DFT results

Compound; Symmetry; System; Functional; Remark; Result; experiment
ordered Hf0.75Zr0.25O2; P-4m2; under an applied pressure of 6 GPa; HSE06@PBE; -; calculated lowest direct bandgap 6.463 eV; -
CdZnGeO4; Imma; -; GGA-PBE; doubtful: it includes the strain energy of another functional's geometry; formation energy per atom -1.31 eV/atom; -
Zn2PdAl; F-43m; -; PET-MAD-S 1.6 (machine-learned potential); doubtful: the cell is unstable against strain in DFT; "elastic stiffness coefficient c11 94.67 GPa; elastic stiffness coefficient c12 117.4 GPa; elastic stiffness coefficient c44 62.50 GPa"; -
Ge2Si; P3m1; -; GGA-PBEsol; doubtful: the k-points may have missed a band edge, or a crossing of bands; electron effective mass m* 0.30 m₀; -
ordered Zr0.5Ti0.5O2; P2/c; (010) biaxial strain, ε = +1%; BLYP; -; electron effective mass m* 0.70 m₀; -
Nb6CN5; P2/m; -; revPBE; -; near-Fermi-level density of states (DOS, window half-width ≈ 0.4 eV) 0.450 states/eV per atom; -
Zn2In2S5; -; freestanding sheet, isotropic in-plane strain of +2%; GGA-PBE; -; "average nearest-neighbor distance 2.429 Å; vertical height h between the lowest and highest atoms 12.47 Å; shortest In–neighbor distance in the first coordination shell 2.490 Å; longest In–neighbour distance in the first coordination sphere 2.752 Å"; -
Ag7In3; P3m1; -2.25% biaxial strain in the (0001) plane; PBE+D3(BJ); doubtful; strain energy E_s 9.299 meV/atom; -
CaFeO2; P4/mmm; fixed CaCuO2 cell; WC; -; magnetic moment 0.77 μB/atom; -
Cd3ZnS3Se; Pm; +2.25% uniaxial strain along [010]; GLLB-SC; -; harmonic average of the effective mass of holes over crystal directions 0.498 m₀; -
NbVCSn; P3m1; under an applied pressure of 12 GPa; PET-OMat-S (machine-learned potential); -; V/N 16.0 Å3/atom; -
RbO; Immm; -; GGA-PBE; -; lowest zone-center optical phonon frequency (negative if imaginary) 84.04 cm⁻¹; -
Pb3MgS4; R-3m; -; GGA-PBEsol; doubtful: the gap is so narrow that the bands may be inverted; harmonic average of the effective mass of holes over crystal directions 0.176 m₀; -
Sc6BSnSi; P-6; -; GGA-PBEsol; -; formation energy per atom -0.49 eV/atom; -
double perovskite Ba2ZnMoO6; -; (001) biaxial strain, ε = -2.25%; r²SCAN; -; electron effective mass m* 1.53 m₀; -
corundum V2O3; -; fixed Cr2O3 cell; GGA-PBEsol; -; "near-Fermi-level density of states (DOS, window half-width ≈ 0.2 eV) 0.849 states/eV per atom; largest on-site spin moment 1.088 Bohr magnetons"; unstrained V2O3 (R-3c): ordered moment = 1.2 μB (for V)
ordered W0.5Mo0.5O3; Pmm2; (001) biaxial strain, ε = +1.2%; HSE06@PBE; -; calculated bandgap 1.78 eV; -
zincblende GaAs; -; -; GGA-PBEsol; -; V/N 23.2 Å3/atom; volume = 22.59 Å³/atom (diffraction)
Hf4TiCN4; R3m; -; GGA-PBE; -; formation energy per atom -1.60 eV/atom; -
SnSi3; P3m1; -1.6% biaxial strain in the (0001) plane; revPBE; -; V/N 23.6 Å3/atom; -
alpha-Zr; -; -; AM05; -; "near-Fermi-level density of states (DOS, window half-width ≈ 0.2 eV) 1.020 states/eV per atom; mean Fermi velocity ⟨v_F⟩ 2.887 10⁵ m/s"; -
ScNbO4; I-4m2; -; r2SCAN+rVV10; -; harmonic average of the effective mass of holes over crystal directions 1.764 m₀; -
LaScGe; I4/mmm; -; GGA-PBEsol; -; V/N 24.8 Å3/atom; -
Sc6GaN7; Immm; (100) biaxial strain, ε = +1%; GGA-PBEsol; -; "cell parameter a 3.128 Å; b 4.511 Å; cell parameter along the c axis 22.11 Å; density 4.658 g/cm^3; average nearest-neighbor distance 2.212 Å; shortest N–neighbor distance in the first coordination shell 2.177 Å"; -